Calculations on tetragonal Mg<sub>3</sub>Cu<sub>4</sub>In [I4/mmm] with DFT-r2SCAN yield a volume per atom of 15.4 Å³/atom. Calculations on rhombohedral Hg<sub>3</sub>Be<sub>2</sub>Se<sub>3</sub>Te<sub>2</sub> [R3m] (at 4 GPa) with MS-PBEl yield a computed VBM–CBM gap of 0.00 eV. Calculations on KrF3 [P21/c] (at 1 GPa) with MN15 yield a computed direct band gap of 6.697 eV. With N12-SX, we obtain for MnP-type IrSi [Pnma] a DOS near E<sub>F</sub> (about ±0.2 eV) of 0.249 states/eV per atom. Calculations on orthorhombic LaIrGaSi [Cmcm] with DFT-PBEsol yield a θ<sub>D</sub> from elastic constants of 242.0 K. With DFT-PBEsol, we obtain for cubic MgTaRuCu [F-43m] a volume per atom of 14.8 Å³/atom. Calculations on hexagonal Mn<sub>5</sub>Pt [P-62m] with SevenNet-l3i5 (machine-learned potential) yield a C<sub>44</sub> of 60.20 GPa, a Poisson's ratio (Voigt–Reuss–Hill average) of 0.380, an aggregate compressional wave velocity V<sub>P</sub> of 5.926 km s⁻¹, a polycrystalline shear wave velocity of 2.607 km s⁻¹ and a θ<sub>D</sub> from elastic constants of 383.7 K. With PBEsol0+SOC, we obtain for tetragonal K<sub>2</sub>TiWN<sub>4</sub> [I-4] a bulk modulus B<sub>0</sub> of 64 GPa. With MACE-MPA-0 (machine-learned potential), we obtain for orthorhombic Ag<sub>2</sub>HgSnSe<sub>4</sub> [Pmn2<sub>1</sub>] (-2% strain applied along the [001] axis) a volume per atom of 29.1 Å³/atom. As measured, unstrained Ag2HgSnSe4 (Pmn21) has a volume of 27.13 Å³/atom (diffraction). With DFT-PBEsol, we obtain for Rh3Pt4 [Immm] (+2.4% uniaxial strain along [001]) a volume per atom of 14.5 Å³/atom. With DFT-PBEsol, we obtain for rhombohedral Mg<sub>2</sub>GaVO<sub>6</sub> [R3] (constrained to the Mg<sub>2</sub>InVO<sub>6</sub> lattice) a lowest optical phonon frequency at Γ (imaginary shown as negative) of 110.2 cm-1, an ε<sub>∞</sub> (isotropic average) of 5.073, a long-wavelength refractive index n<sub>∞</sub> averaged over polarisation directions of 2.252 and a linear birefringence (e-ray index minus o-ray index) of -0.259. With SCAN+rVV10, we obtain for orthorhombic Nb<sub>2</sub>WRe<sub>5</sub> [Imm2] a DOS near E<sub>F</sub> (about ±0.2 eV) of 0.776 states/eV per atom.